r2SCAN+D4 run on C18H10Se2 [P21/c] (remark: without LO-TO splitting) finished: maximum zone-center phonon frequency (no LO-TO splitting) = 3203 cm^-1
rigid-ion Morse (force field) run on rock salt nickel(II) oxide, (001) biaxial strain, ε = +1.6% (remark: not the ground state; without LO-TO splitting) finished: maximum zone-center phonon frequency (no LO-TO splitting) = 396 cm^-1; vs observed: NiO (Fm-3m): highest zone-centre phonon = 399 cm⁻¹ (at room temperature, by infrared reflectivity, on a single crystal)
MACE-MPA-0 (machine-learned potential) run on Ir9Pt [P-6m2] (remark: without LO-TO splitting) finished: maximum zone-center phonon frequency (no LO-TO splitting) = 175 cm^-1
HSE06+D3(BJ) run on C13H16Ru [P-1], P = 2 GPa (remark: without LO-TO splitting) finished: maximum zone-center phonon frequency (no LO-TO splitting) = 3256 cm^-1
MACE-MPA-0+D3(BJ) (machine-learned potential) run on Ba4Zn2N2AsP [Pm] (remark: without LO-TO splitting) finished: maximum zone-center phonon frequency (no LO-TO splitting) = 481 cm^-1
MACE-MPA-0 (machine-learned potential) run on Ag6Bi2SC4O16 [Fd-3] (remark: without LO-TO splitting) finished: maximum zone-center phonon frequency (no LO-TO splitting) = 1351 cm^-1
PET-OMat-S (machine-learned potential) run on Rb2TeCl4I2 [I4/m] (remark: without LO-TO splitting) finished: maximum zone-center phonon frequency (no LO-TO splitting) = 250 cm^-1
Stillinger-Weber (force field) run on Cd5Zn3Se6Te2 [R3m] (remark: without LO-TO splitting) finished: maximum zone-center phonon frequency (no LO-TO splitting) = 312 cm^-1
GAM run on MoNi3 [Pm-3n] (remark: without LO-TO splitting) finished: maximum zone-center phonon frequency (no LO-TO splitting) = 398 cm^-1
PBEsol run on CsGeH [P21/m] (remark: without LO-TO splitting) finished: maximum zone-center phonon frequency (no LO-TO splitting) = 1694 cm^-1
SevenNet-l3i5+D3(BJ) (machine-learned potential) run on K2Li2TiSe4 [C222] (remark: without LO-TO splitting) finished: maximum zone-center phonon frequency (no LO-TO splitting) = 460 cm^-1
PET-OMAD-S (machine-learned potential) run on W3Si5C8 [P3m1] (remark: without LO-TO splitting) finished: maximum zone-center phonon frequency (no LO-TO splitting) = 855 cm^-1